First-principles data

With PBE0@PBE, we obtain for MgZn3O4 in #156 a calculated min. direct gap of 3.678 eV. Measurements on MgZn3O4 (alloy, P63mc) find a band gap of 3.83 eV (film, optical absorption).
With DFT (PBEsol), we obtain for PbSi4 in #160 an average volume per atom of 23.3 Å³/atom.
With SevenNet-l3i5 (machine-learned potential), we obtain for BiGaO2Te in #107 an enthalpy of formation of -0.87 eV/atom.
Calculations on InGaSTe in Pmn21 (+1.5% uniaxial strain along [100]) with DFT (PBEsol) (remark: doubtful) yield a calculated energy gap of 0.64 eV.
With r2SCAN meta-GGA, we obtain for YTiAl2O6 in I-42m a magnetic moment of 0.10 μ_B/atom.
Calculations on Pb2SnTiO6 in Imm2 with LDA+U yield a lowest zone-center optical phonon frequency (negative if imaginary) of -116.6 cm^-1.
With HSE06@PBE, we obtain for marcasite-type osmium diantimonide (-1% uniaxial deformation along [100]) a calculated min. direct gap of 1.331 eV.
Calculations on a 2D sheet of niobium diselenide (NbSe2) (biaxially strained in plane by -2.4%) with GFN1-xTB (tight binding) yield a density of states within about 0.2 eV of the Fermi energy of 1.672 states/eV per atom, a strain energy of 5.007 meV per atom and an average in-plane stress σ_2D (+ tensile, − compressive) of -0.753 N/m.
Calculations on sodium lanthanum titanate (NaLaTi2O6) in #25 (at 7.5 GPa) with DFT-LDA (remark: doubtful) yield a CBM effective mass of 0.56 m_0.
Calculations on CuNiSn2 in #164 (lattice parameters set to AgNiSn2 values) with r²SCAN+rVV10 yield a density of states within about 0.2 eV of the Fermi energy of 0.416 states/eV per atom and an average v_F of 8.275 10⁵ m/s.
Calculations on VNbS2Se2 in #156 with PBE+D3(BJ) yield a density of 5.345 g/cm^3, an average nearest-neighbor distance of 2.451 Å, a cell parameter a of 3.295 Å, a c lattice constant of 12.09 Å and an average V-site bond length (6 nearest neighbors) of 2.436 Å.
With GFN1-xTB (tight binding), we obtain for Ga3AlAs4 in P3m1 (+3.6% uniaxial strain along [0001]) a lowest zone-center optical phonon frequency (negative if imaginary) of 40.99 cm^-1.
With MACE-MPA-0 (machine-learned potential), we obtain for NaLiNb2O6 in #146 (at 6 GPa) an average volume per atom of 11.3 Å³/atom.
With PBE+D3(BJ), we obtain for CdIn2SnO4 in #164 (remark: doubtful) an electronic DOS g(E_F) of 0.251 states/eV per atom.
With DFT (PBE), we obtain for W in Im-3m an average volume per atom of 16.1 Å³/atom. In experiments on it, the volume is 15.85 Å³/atom (diffraction).
With DFT (PBE), we obtain for rock salt cesium chloride in #225 (+1% uniaxial deformation along [111]) (remark: without LO-TO splitting) a maximum zone-center phonon frequency (no LO-TO splitting) of 86 cm^-1. As measured, CsCl (Pm-3m) has a highest zone-centre phonon of 101 cm⁻¹ (film, far-infrared transmission).
With DFT (PBE), we obtain for Zr3HfO8 in P-4m2 (on the lattice of Zr3TiO8) a calculated energy gap of 4.26 eV.
Calculations on chlorine trifluoride (ClF3) in #36 with DFT-LDA yield an average volume per atom of 12.5 Å³/atom. Experimentally, ClF3 (P21/c) has a volume of 16.09 Å³/atom (diffraction).
With DFT (PBEsol), we obtain for In3GaAs4 in Amm2 a cell parameter a of 4.228 Å, a lattice constant b of 8.467 Å, a c lattice constant of 11.97 Å, a density of 5.531 g/cm^3 and an average nearest-neighbor distance of 2.547 Å.
With DFT (PBEsol), we obtain for CoPt4Al7 in #10 (at 4 GPa) a density of states within about 0.4 eV of the Fermi energy of 0.448 states/eV per atom.
With PBE+U, we obtain for Li2BiNbO6 in #146 a calculated energy gap of 1.37 eV.
Calculations on PdNi5 in #155 (spins antiparallel between neighbouring (10-10) planes) with DFT (PBE) yield a magnetic moment of 0.00 μ_B/atom.
Calculations on BaCaSn2O6 in #123 with SevenNet-l3i5 (machine-learned potential) yield an elastic stiffness coefficient c44 of 68.04 GPa, a ν_VRH of 0.262, a polycrystalline longitudinal elastic wave velocity v_l of 6.453 km/s, a v_t (polycrystal) of 3.665 km/s and a Debye temperature (elastic) of 502.6 K.
With non-SCC DFTB (tight binding), we obtain for 2H-silicon carbide (-0.5% uniaxial deformation along [0001]) a lowest zone-center optical phonon frequency (negative if imaginary) of 274.1 cm^-1.